DFT results

CdZn3Te4 (space group P-43m) was studied in r²SCAN+rVV10, where its V/N equals 29.7 Å^3/atom.
Within DFT-r2SCAN, fcc thallium (111) is found to have a surface energy σ of 0.32 J/m2. As measured, Tl (phase not stated) has a mean surface energy of 0.56 J/m² (553 K).
Ba3Sr4O7 (010) (space group Immm) was studied in r²SCAN+rVV10, where its surface energy σ equals 0.63 J/m2.
Within r²SCAN+rVV10, Ag2Ga2Se3S (space group C2) is found to have a modulus of rigidity of 19 GPa and a Young's modulus E of 50 GPa.
Within RPBE, post-perovskite calcium iridate (130) is found to have an adsorption energy of intact H2 (RPBE) of -0.32 eV.
Within the study of a defect (r²SCAN, against HSE06's band edges), copper incorporated on the yttrium sublattice in orthorhombic yttrium molybdate (space group Pbcn) is found to have a defect formation energy at mid-gap under the most favorable growth conditions of 1.92 eV.
Within DFT-PBEsol, ZnSiBiSb (space group R3m) is found to have a bulk modulus of 49 GPa.
Within DFT-HSE06, Rb3SmF6 (space group P2_1/c) (remark: 4f levels left out) is found to have a calculated band gap of 8.34 eV.
Within DFT-r2SCAN, a neutral O vacancy in KBiO2 (space group C2/c) (O-rich) is found to have an energy of formation of 3.45 eV.
Within DFT-r2SCAN, Ti5GaSb2 (space group I4/mcm) is found to have a V/N of 17.6 Å^3/atom.
Sr24Hf3TcO32 (space group Pm-3m) was studied in HSEsol, where its V/N equals 16.7 Å^3/atom.
orthorhombic SiP (space group Cmc21) was studied in DFT-HSE06, where its calculated band gap equals 1.85 eV. Experiment gives SiP (Cmc21) a band gap of 1.71 eV.
Within HSE06+D3, magnesium thioaluminate (MgAl2S4) (space group R-3m) is found to have a net magnetization of 0.00 μB per atom.
Within DFT-HSE06, MgSb2O6 (space group P42/mnm) is found to have a formation energy from the elements of -1.78 eV per atom. When MgSb2O6 (P42/mnm) is measured, the formation enthalpy is -1743 kJ/mol (bystromite (tetragonal), powder, 298.15 K, high-temperature oxide melt solution calorimetry).
Within r²SCAN+rVV10, Y2MoRu3 (space group R-3m) is found to have a modulus of rigidity of 48 GPa and a Young's modulus E of 132 GPa.
Within DFT-r2SCAN, MgCd2Se3 (space group Cmc2_1) is found to have a bulk modulus of 51 GPa.
Within HSE06 (on a learned potential's structures, which DFT didn't relax again where its forces were small, with any size correction from that potential's own relaxations, and in HSE06's lattice), MnTa2O6 (space group P42/mnm) is found to have a lowest barrier to long-range interstitial Cu migration with the HSE06 hybrid functional of 0.611 eV.
Within DFT-r2SCAN, the (21-31) surface of Ca3TaO6 (space group R-3) is found to have a surface energy σ of 0.67 J/m2.
Ca2PtN2 (space group C2/m) was studied in DFT-HSE06, where its calculated direct gap Eg^dir equals 2.27 eV and its calculated electronic band gap Eg with SOC included equals 1.67 eV.
LaNd2Co (031) (space group Pnma) was studied in DFT-r2SCAN, where its electron work function equals 2.97 eV.
La2O2(O2) (space group C2/m) was studied in r²SCAN+rVV10, where its V/N equals 15.3 Å^3/atom.
Within DFT-r2SCAN, Nd2Ni12P7 (space group P-6) is found to have a V/N of 12.6 Å^3/atom.
Within DFT-r2SCAN, ThCu4Au (space group F-43m) is found to have a γ (most stable face and termination) of 1.45 J/m2 and a work function of the most stable termination of the lowest-energy surface of 2.78 eV.
Within DFT-r2SCAN, the (201) surface of Sr2(O2)F2 (space group C2/m) is found to have a surface energy σ of 0.59 J/m2.